Crystal, Symmetry, Case, experiment, Method, Remark, Result
intermetallic Ca3Pb, Pm-3m, [001] axis strained uniaxially by +0.8%, -, AM05, doubtful, mean density of states in a window of roughly ±0.2 eV centred on EF 0.295 states/eV per atom
NiAs-type titanium monosulphide, -, -, volume = 15.18 Å³/atom (diffraction), DFT-PBEsol, -, atomic volume 14.3 Å3/atom
Al6P2As3Sb, Cm, [001] axis strained uniaxially by +0.8%, -, PET-MAD-S 1.6 (machine-learned potential), -, energy relative to the unstrained structure 0.639 meV per atom; uniaxial stress (tension positive) 1.096 GPa
silver gallium ditelluride, R-3m, -, AgGaTe2 (I-42d): formation enthalpy = -140.2 kJ/mol, PET-OMat-S (machine-learned potential), -, ΔHf -0.14 eV/atom
RhO2, I41/amd, -, RhO2 (P42/mnm): density = 7.2 g/cm³, DFT-PBEsol, -, density ρ 6.386 g cm⁻³; average nearest-neighbour interatomic distance 1.961 Å; lattice parameter a 3.843 Å; lattice parameter c 9.500 Å; shortest distance between rhodium and a neighbouring atom 1.961 Å
demicheleite-(Cl) (bismuth thiochloride), -, +3% isotropic strain within the (001) plane, -, PET-OMat-S+D3(BJ) (machine-learned potential), -, energy relative to the unstrained structure 4.434 meV per atom; mean in-plane stress σ∥ (positive = tensile) 0.923 GPa
scandium(III) nitride, Fm-3m, -, -, DFT-PBE, -, mean density of states in a window of roughly ±0.2 eV centred on EF 0.021 states/eV per atom; Hill shear modulus 154.8 GPa; E_VRH 368.9 GPa; elastic modulus C11 383.2 GPa; elastic modulus C12 107.4 GPa; elastic modulus C44 167.2 GPa
wurtzite mercury(II) selenide, P63mc, at the lattice parameters of CdSe, "unstrained HgSe (F-43m): Poisson's ratio = 0.361 (isotropic average of measured elastic constants), Debye temperature = 151 K (from elastic constants, 10 MHz pulse-echo elastic constants)", PET-OMAD-S (machine-learned potential), -, elastic modulus C44 9.92 GPa; ν (Hill average) 0.406; polycrystalline P-wave velocity 2.931 km s⁻¹; transverse acoustic velocity vT in polycrystalline form 1.163 km s⁻¹; Debye temperature from elastic constants 129.0 K